First-principles data

r2SCAN gives HgCd3As2Br2 in Pmma a formation enthalpy of -0.5 eV atom⁻¹. r2SCAN+U gives monoclinic TcW8Al7O32 in Cm a formation enthalpy of -2.6 eV atom⁻¹. r2SCAN gives cubic Sn2Ca6O in Fm-3m a formation enthalpy of -1.2 eV atom⁻¹. r2SCAN+rVV10 predicts that monoclinic Ge4(CO3)Cl6·H2O in P21/m has a formation enthalpy of -1.1 eV atom⁻¹. r2SCAN+rVV10 predicts that triclinic LiGeSbTe3 in P1 has a formation enthalpy of -0.3 eV atom⁻¹. r2SCAN gives monoclinic MoPrO4 in C2/c a formation enthalpy of -2.8 eV atom⁻¹. r2SCAN gives CuHg2AlTe4 in I-42m a formation enthalpy of -0.3 eV atom⁻¹. r2SCAN+rVV10 predicts that orthorhombic Ga5As3Te3 in Pmm2 has a formation enthalpy of -0.4 eV atom⁻¹. r2SCAN gives LaPdCd2 in Cmcm a formation enthalpy of -0.6 eV atom⁻¹. HSE06 gives Sr3ZnGa8(SeO3)16 in P1 a formation enthalpy of -1.3 eV atom⁻¹. r2SCAN predicts that triclinic WV7Sc8O32 in P1 has a formation enthalpy of -3.1 eV atom⁻¹. r2SCAN predicts that monoclinic SnAu4Ag in C2/m has a formation enthalpy of 0.0 eV atom⁻¹. r2SCAN gives hexagonal TlLu3 in P63/mmc a formation enthalpy of -0.2 eV atom⁻¹. r2SCAN predicts that RuTe2 in Pa-3 has a formation enthalpy of -0.4 eV atom⁻¹. In experiments on RuTe2 (Pa-3), the formation enthalpy is -121.1 kJ/mol (powder, 298.15 K, Knudsen effusion mass spectrometry at 860-1030 K). HSEsol gives triclinic AgSi29N40 in P1 a formation enthalpy of -1.1 eV atom⁻¹. r2SCAN+rVV10 gives orthorhombic PbBaO3 in Imma a formation enthalpy of -2.0 eV atom⁻¹. r2SCAN predicts that rhombohedral Mg2SeS in R-3m has a formation enthalpy of -1.6 eV atom⁻¹. r2SCAN gives HfSe in Fm-3m (no spin) a formation enthalpy of -0.8 eV atom⁻¹. r2SCAN gives monoclinic Ta3InO9 in P21/m a formation enthalpy of -2.8 eV atom⁻¹. r2SCAN gives hexagonal Ga3NiTa2 in P63/mmc a formation enthalpy of -0.4 eV atom⁻¹. r2SCAN+rVV10 gives NiAs-type TiAs in P63/mmc a formation enthalpy of -1.1 eV atom⁻¹. r2SCAN+rVV10 gives ilmenite-type SnCaO3 a formation enthalpy of -2.6 eV atom⁻¹. r2SCAN+rVV10 predicts that trigonal Cd3PCl3 in P-3m1 has a formation enthalpy of -1.0 eV atom⁻¹. r2SCAN+rVV10 gives Pd4PbSnBi2 in Cm a formation enthalpy of -0.3 eV atom⁻¹. r2SCAN predicts that monoclinic Nd4Ba3O9 in Cc has a formation enthalpy of -3.3 eV atom⁻¹. r2SCAN+rVV10 predicts that tetragonal Hg2AgBSe4 in I-4 has a formation enthalpy of -0.2 eV atom⁻¹. HSEsol gives tetragonal Zn7CdTl24Cl40 in I-4m2 a formation enthalpy of -1.1 eV atom⁻¹. r2SCAN predicts that hexagonal Ni3TlS3 in P63/m has a formation enthalpy of -0.4 eV atom⁻¹. r2SCAN gives orthorhombic TiTm2O5 in Cmcm a formation enthalpy of -3.7 eV atom⁻¹. r2SCAN predicts that orthorhombic TaTiSi in Fmmm has a formation enthalpy of -0.7 eV atom⁻¹. r2SCAN+rVV10 predicts that tetragonal In2MgS4 in P4122 has a formation enthalpy of -1.1 eV atom⁻¹. r2SCAN predicts that orthorhombic InSc2Te4 in Cmcm has a formation enthalpy of -1.1 eV atom⁻¹.